epsilon-InSe, -1.2% isotropic strain within the (0001) plane
functional: r²SCANh
calculated band gap: 1.54 eV
lab value: unstrained InSe (P-6m2): band gap = 1.31 eV (4 K, near-band-edge photoluminescence peak)

AuInSe₂ (space group C2)
functional: GW (G0W0 from HSE06)
calculated band gap: 1.77 eV

Ca₂ZnO₃ (space group Immm)
functional: GW (G0W0 from r²SCAN)
calculated band gap: 4.61 eV

AlBN2 (space group Pm)
functional: LMBJ
calculated band gap: 2.53 eV

HfPtSe₃Te (space group P3m1), +1.5% biaxial strain parallel to (0001), zero out-of-plane strain
functional: r2SCAN
calculated band gap: 0.22 eV

SrAl₂S₄ (space group I422), +1.6% isotropic strain within the (110) plane
functional: QSGW
calculated band gap: 5.91 eV

Ti₂PS₂ (space group C2/m)
functional: HISS
calculated band gap: 0.00 eV

Sn3Si5 (space group I-42m)
functional: PBEsol
calculated band gap: 0.44 eV

NiAs-type MgTe (space group P63/mmc), +1.5% biaxial strain in the (0001) plane, other dimensions held
functional: HSE06
calculated band gap: 1.39 eV
lab value: unstrained MgTe (phase not stated): band gap = 3.49 eV

Zn₃AsCl₂I (space group Pm)
functional: TASK
calculated band gap: 2.79 eV

Sr4SbAs (space group P4/mmm)
functional: r2SCAN
calculated band gap: 0.00 eV

BaRh2Cd (space group R-3m)
functional: WC
calculated band gap: 0.00 eV

Li₂BeSnS₄ (space group I-4)
functional: HSE12s
calculated band gap: 3.76 eV

RuNi₂Cu (space group P-6m2)
functional: HISS
calculated band gap: 0.00 eV

zinc-blende CdTe (space group F-43m), +1.6% axial strain in the [110] direction
functional: PBEsol
calculated band gap: 0.59 eV
lab value: unstrained CdTe (F-43m): band gap = 1.51 eV (single crystal, 300 K, optical absorption)

Ga₃AlP₂Sb₂ (space group Pmm2)
functional: evGW@r²SCAN
calculated band gap: 1.14 eV

PbSiO₄ (space group P-42₁m)
functional: HSE06
calculated band gap: 1.67 eV

K2ThSnS4 (space group P2/m)
functional: HSE06
calculated band gap: 2.01 eV

ZnIn₂GeO₆ (space group R-3), at the lattice parameters of ZnIn₂SiO₆
functional: LAK
calculated band gap: 2.45 eV

As₄Se₅ (space group P2₁/m)
functional: HSE06+D3(BJ)
calculated band gap: 1.68 eV

LaOsH₆ (space group R-3m)
functional: r2SCAN
calculated band gap: 0.00 eV

SnSi₂ (space group P3m1), +2.4% isotropic strain within the (0001) plane
functional: r²SCAN0
calculated band gap: 1.24 eV

LaScOs (space group P4/nmm)
functional: rSCAN
calculated band gap: 0.00 eV

NaLiSrBr₄ (space group Cm)
functional: WC
calculated band gap: 4.22 eV

TiS₃ (space group Cmcm), -0.75% isotropic strain within the (010) plane
functional: HSEsol
calculated band gap: 0.91 eV
lab value: unstrained TiS3 (P21/m): band gap = 0.9 eV (77 K, photocurrent spectroscopy)

YZn2Ga (space group Amm2)
functional: PBEsol
calculated band gap: 0.00 eV

Cd₄PbSTe₄ (space group R3m)
functional: PBEsol
calculated band gap: 0.44 eV

MoVSe₂Te₂ (space group P3m1)
functional: HSE06
calculated band gap: 0.00 eV

CsCd₄P₂As (space group P4/mmm)
functional: r²SCANh
calculated band gap: 1.29 eV

wurtzite InAs, -0.8% axial strain in the [0001] direction
functional: r2SCAN
calculated band gap: 0.19 eV
lab value: InAs (wurtzite, P63mc): band gap = 0.44 eV (nanostructure, 300 K, polarized photocurrent spectroscopy)

Ga₆P₂AsSb₃ (space group P3m1), +2.4% axial strain in the [0001] direction
functional: LC-ωPBE
calculated band gap: 4.37 eV

CaMgSeS (space group Amm2)
functional: r²SCANh
calculated band gap: 3.77 eV